Crystal & Space group & Case & Functional & Result & lab value \\
\hline
Hf2PSe2 & R-3m & - & r2SCAN+D3(BJ) & lattice constant a 3.695 Å; lattice constant c 27.60 Å & - \\
tetragonal CoRuScZr & No. 99 & La_{Sc} center, 1-in-8 replacement & DFT-r2SCAN & lattice constant a 3.227 Å; lattice constant c 6.483 Å; mean distance from the doped site to its 14 nearest neighbours 3.067 Å; change in volume per atom 2.303 % & - \\
trigonal Al2C4Ta3Zr3 & No. 156 & Zn_{Al} center (next to 6 Al, 3 Ta and 3 Zr), 1-in-6 replacement & DFT-r2SCAN & lattice constant a 3.218 Å; lattice constant c 19.30 Å; mean distance from the doped site to its 12 nearest neighbours 3.081 Å; change in volume per atom 0.065 % & - \\
tetragonal Ru4ScSn3 & No. 139 & Al_{Sn} center (site 2 of 2), 1-in-12 replacement & DFT-r2SCAN & lattice constant a 4.495 Å; lattice constant c 12.72 Å; mean distance from the doped site to its 8 nearest neighbours 2.690 Å; change in volume per atom -1.090 % & - \\
orthorhombic Cu2HgS4Si & No. 31 & - & DFT-r2SCAN & lattice constant a 7.609 Å; lattice constant b 6.443 Å; lattice constant c 6.266 Å & a = 7.592, b = 6.484, c = 6.269 Å (cell quoted from ICSD entry 627928, on the paper's own axes) \\
monoclinic Bi2LaLi3 & No. 12 & - & DFT-PBEsol & lattice constant a 8.116 Å; lattice constant b 4.688 Å; lattice constant c 7.467 Å; density 6.753 g/cm³; mean distance to the nearest neighbour 2.908 Å; mean distance from La to its 14 nearest neighbours 3.574 Å & - \\
hexagonal Mo2Se8TaW & No. 187 & Cr_{Mo} center, 1-in-6 replacement & r2SCAN+rVV10 & lattice constant a 3.340 Å; lattice constant c 26.09 Å; mean distance from the doped site to its 6 nearest neighbours 2.459 Å; change in volume per atom -0.531 % & - \\
rhombohedral Ag3NO3Se & No. 161 & Sn_{Se} center, 1-in-4 replacement & DFT-r2SCAN & lattice constant a 8.472 Å; lattice constant c 11.46 Å; mean distance from the doped site to its 4 nearest neighbours 1.987 Å; change in volume per atom -0.609 % & - \\